{"compound": "Sn2Sb2Se5", "space_group": "P-3m1", "method": "r2SCAN+rVV10 with independent particles and r2SCAN+rVV10's gap, where absorption reaches 1 per μm", "remark": "by direct transitions alone, 0.25 eV above the indirect gap", "threshold energy hν for an absorption coefficient of 1 per micron [eV]": 0.51}
{"compound": "Ga5PdSr3", "space_group": "P-62m, hexagonal", "method": "DFT-r2SCAN", "net magnetization [μB/atom]": 0.00}
{"compound": "HgSi2O4", "space_group": "Imma, orthorhombic", "method": "DFT-PBE", "net magnetization [μB/atom]": 0.00}
{"compound": "Sr2NaN", "space_group": "P-3m1, trigonal", "method": "DFT-PBEsol", "theoretical energy band gap [eV]": 0.00}
{"compound": "PdLi2H2", "space_group": "I4/mmm, tetragonal", "method": "DFT-r2SCAN", "phonon-limited resistivity at room temperature along the most conductive direction (r2SCAN) [μΩ-cm]": 7.42, "r2SCAN electrical resistivity anisotropy ratio (max/min)": 18.30, "phonon contribution to the resistivity at 77 K (Ziman formula, r2SCAN meta-GGA) [μΩ-cm]": 0.79, "phonon-limited (1/ρ)(dρ/dT) at room temperature from r2SCAN [% per K]": 0.559, "r2SCAN Drude scattering time τ at room temperature [fs]": 42.7, "Drude plasma frequency calculated with r2SCAN [eV]": 3.25}
{"compound": "Si2ON2", "space_group": "Pbcn", "method": "DFT-HSE06", "theoretical min. direct gap [eV]": 6.70}
{"compound": "SrCuSi", "space_group": "P-6m2", "method": "r2SCAN, for the best-conducting or the mean polarisation", "photon energy for an interband contribution of 1 to the imaginary permittivity (light polarized along the best-conducting direction or polarization-averaged) [eV]": 0.43}
{"compound": "Zr3Sn", "space_group": "Cmcm", "measured": "Zr3Sn (Pm-3n): volume 22.31 Å³/atom (diffraction)", "method": "PBEsol, at 300 K with vibrations", "vibrationally corrected PBEsol equilibrium volume at room temperature [A^3/atom]": 21.71}